DFT results

DFT (r2SCAN) run on Mn6N (P-31m), -0.8% (0001) biaxial strain finished: average DOS within approximately ±0.2 eV of the Fermi level = 1.008 states/eV per atom, E_strain = 2.124 meV/atom, avg. in-plane stress (+ = tension) = -4.401 GPa
DFT (PBEsol) run on Ag2Cl2CsI (P21/m) finished: formation energy = -0.97 eV atom⁻¹
DFT (PBEsol) run on ordered Rb1.5K0.5Se (P-4m2) finished: Debye characteristic temperature from elastic data = 147.9 K
optB88-vdW run on H2SeSr2 (P-3m1) (remark: without LO-TO splitting) finished: ω_max(Γ) = 892 cm⁻¹
DFT (r2SCAN) run on B2CaIr2 (Fddd) finished: computed band gap = 0.00 eV
DFT-LDA run on HfZr2GeC4 (P3m1), on the lattice of HfZr2SiC4 finished: computed band gap = 0.57 eV
hybrid DFT (HSE06) run on Ru3Ti2Y (P4/mmm) finished: softest optical mode frequency at q = 0 (negative if unstable) = 96.02 cm⁻¹
DFT (r2SCAN) run on O2Si (P6322), strained +1.12% in shear between [11-20] and [1-100] (remark: without LO-TO splitting) finished: ω_max(Γ) = 1270 cm⁻¹; vs expt.: unstrained O2Si (rutile (stishovite), P42/mnm): highest zone-centre phonon 967 cm⁻¹ (Raman scattering)
DFT-LDA run on CuSn4 (Ccce), +2% uniaxial strain parallel to [010] finished: average DOS within approximately ±0.2 eV of the Fermi level = 0.444 states/eV per atom
MS-B86bl run on rock-salt InN finished: average DOS within approximately ±0.2 eV of the Fermi level = 0.033 states/eV per atom
hybrid DFT (HSE06) run on O6ScSr2Ta (R-3) (remark: without LO-TO splitting) finished: ω_max(Γ) = 850 cm⁻¹
SevenNet-l3i5+D3(BJ) (machine-learned potential) run on Ca2Cl2FH (P-4m2) (remark: without LO-TO splitting) finished: ω_max(Γ) = 1025 cm⁻¹
DFT (r2SCAN) run on LaLuN2 (R-3m) finished: electron effective mass = 0.19 m0
DFT (PBEsol) run on CN5V2Zr4 (P3m1) finished: average DOS within approximately ±0.4 eV of the Fermi level = 0.435 states/eV per atom, VRH shear modulus G = 135.7 GPa, Hill Young's modulus E_H = 348.0 GPa, elastic constant C11 = 469.4 GPa, elastic constant C12 = 157.7 GPa, elastic constant C13 = 146.5 GPa
BLYP run on BeS2Te2Zn3 (C2) (remark: doubtful: it includes the strain energy of another functional's geometry) finished: formation energy = -0.66 eV atom⁻¹
DFT (PBEsol) run on AgCo2Ni3 (P4/mmm), -0.75% (001) biaxial strain finished: net spin moment = 0.87 μ_B/atom